## LiO₈ (C2, No. 5), biaxially strained by -2.4% in the (001) plane
AM05 results
D(E) averaged from about 0.2 eV below to about 0.2 eV above EF: 0.252 states/eV per atom

## AuAg (Pmmn, No. 59)
DFT (LDA) results
D(E) averaged from about 0.2 eV below to about 0.2 eV above EF: 0.244 states/eV per atom
mean Fermi velocity ⟨vF⟩: 11.82 10⁵ m/s

## LaRhP (I41md), -2.4% uniaxial strain along [110], other dimensions held
HISS+SOC results
D(E) averaged from about 0.2 eV below to about 0.2 eV above EF: 0.355 states/eV per atom
E(ε) − E(0): 7.385 meV atom⁻¹
stress along the uniaxial loading direction (positive for tension): -5.007 GPa

## TiRh2 (Cmmm), +1% biaxial strain in the (001) plane, other dimensions held
BEEF-vdW results
D(E) averaged from about 0.2 eV below to about 0.2 eV above EF: 0.746 states/eV per atom
E(ε) − E(0): 3.418 meV atom⁻¹
⟨σ∥⟩ (tension positive): 4.264 GPa

## MnNiCu (I4mm, No. 107)
DFT-HSE06 results
remark: doubtful: the k-mesh, or the interpolation on it, may be too coarse
D(E) averaged from about 0.2 eV below to about 0.2 eV above EF: 0.331 states/eV per atom

## Hf2TiCN (R3m)
SCAN results
D(E) averaged from about 0.2 eV below to about 0.2 eV above EF: 0.626 states/eV per atom

## Mg2Pd (I4/mcm)
DFT-r2SCAN results
remark: doubtful
D(E) averaged from about 0.2 eV below to about 0.2 eV above EF: 0.237 states/eV per atom

## Eu2Ag2Al (Immm)
PBEsol+U results
D(E) averaged from about 0.2 eV below to about 0.2 eV above EF: 0.568 states/eV per atom
spin polarization around the Fermi energy: -3.77 %
max. atomic spin moment ms: 6.762 μ_B

## Ta₂Zr₂GeSi (P4mm, No. 99), same cell size and shape as Ta₂V₂GeSi
DFT-r2SCAN results
D(E) averaged from about 0.2 eV below to about 0.2 eV above EF: 0.497 states/eV per atom

## Cu3Au-type HfIr₃, pressure: 2 GPa
DFT-r2SCAN results
D(E) averaged from about 0.2 eV below to about 0.2 eV above EF: 0.655 states/eV per atom
mean Fermi velocity ⟨vF⟩: 5.118 10⁵ m/s

## CrMn2Ru (Fm-3m)
r2SCAN+rVV10 results
remark: doubtful
D(E) averaged from about 0.2 eV below to about 0.2 eV above EF: 0.933 states/eV per atom
mean Fermi velocity ⟨vF⟩: 2.404 10⁵ m/s
spin polarization around the Fermi energy: 62.48 %
max. atomic spin moment ms: 3.663 μ_B

## Ru₅Ni (P6̄m2, No. 187), pressure: 20 GPa
DFT-HSE06 results
D(E) averaged from about 0.2 eV below to about 0.2 eV above EF: 0.636 states/eV per atom

## CoPdNi₄ (P3m1, No. 156), +2.4% strain along [112̄0], no Poisson relaxation
DFT-HSE06 results
remark: doubtful: the cell isn't fully relaxed
D(E) averaged from about 0.2 eV below to about 0.2 eV above EF: 0.347 states/eV per atom
spin polarization around the Fermi energy: -32.58 %
max. atomic spin moment ms: 2.156 μ_B
E(ε) − E(0): -1.132 meV atom⁻¹
stress along the uniaxial loading direction (positive for tension): 6.260 GPa

## SrGa₃Al (I4mm, No. 107)
r2SCAN+rVV10+SOC results
D(E) averaged from about 0.2 eV below to about 0.2 eV above EF: 0.196 states/eV per atom

## Ga₅N₃P₂ (R3̄m, No. 166)
optPBE-vdW results
D(E) averaged from about 0.2 eV below to about 0.2 eV above EF: 0.235 states/eV per atom

## Ti3S2Se4 (P3m1), +0.5% biaxial strain in the (0001) plane
r2SCAN+D3(BJ) results
D(E) averaged from about 0.2 eV below to about 0.2 eV above EF: 0.192 states/eV per atom
E(ε) − E(0): 0.421 meV atom⁻¹
⟨σ∥⟩ (tension positive): 0.721 GPa

## manganese aluminum boride MAB phase, under uniaxial strain of -2% in the [100] direction
r2SCAN+rVV10 results
D(E) averaged from about 0.2 eV below to about 0.2 eV above EF: 0.310 states/eV per atom
spin polarization around the Fermi energy: 71.16 %
max. atomic spin moment ms: 0.538 μ_B
E(ε) − E(0): 4.462 meV atom⁻¹
stress along the uniaxial loading direction (positive for tension): -8.340 GPa
measured: unstrained Mn2AlB2 (Cmmm): ordered moment 0.71 μB (for Mn, 1.6 K, neutron powder diffraction)

## TiTa3C2 (P3m1)
DFT-HSE06 results
D(E) averaged from about 0.2 eV below to about 0.2 eV above EF: 0.453 states/eV per atom

## Ba₂IrO₄ (I4/mmm, No. 139)
SG4 results
D(E) averaged from about 0.2 eV below to about 0.2 eV above EF: 0.523 states/eV per atom

## Zr₂BiSb (R3m, No. 160), under uniaxial strain of -1.5% in the [0001] direction
DFT-HSE06 results
D(E) averaged from about 0.2 eV below to about 0.2 eV above EF: 0.185 states/eV per atom
mean Fermi velocity ⟨vF⟩: 3.217 10⁵ m/s
E(ε) − E(0): 1.382 meV atom⁻¹
stress along the uniaxial loading direction (positive for tension): -1.144 GPa

## diyttrium carbide electride
DFT-HSE06 results
D(E) averaged from about 0.2 eV below to about 0.2 eV above EF: 0.463 states/eV per atom
mean Fermi velocity ⟨vF⟩: 3.971 10⁵ m/s

## L10 NiFe (P4/mmm, No. 123), under uniaxial strain of +1.5% in the [100] direction
DFT-PBEsol results
D(E) averaged from about 0.2 eV below to about 0.2 eV above EF: 0.638 states/eV per atom
spin polarization around the Fermi energy: -37.41 %
max. atomic spin moment ms: 2.624 μ_B
E(ε) − E(0): 2.059 meV atom⁻¹
stress along the uniaxial loading direction (positive for tension): 4.492 GPa
measured: unstrained Fe0.5Ni0.5 (alloy, Fm-3m): ordered moment 2.6 μB (for Fe, neutron diffraction and magnetometry)

## TiNb₂ (Cmmm, No. 65)
DFT-r2SCAN results
D(E) averaged from about 0.2 eV below to about 0.2 eV above EF: 1.505 states/eV per atom

## L12 TiCo₃ (Pm3̄m, No. 221)
AM05+SOC results
D(E) averaged from about 0.2 eV below to about 0.2 eV above EF: 1.228 states/eV per atom
max. atomic spin moment ms: 1.056 μ_B
maximum absolute m_orb over all atomic sites: 0.059 μ_B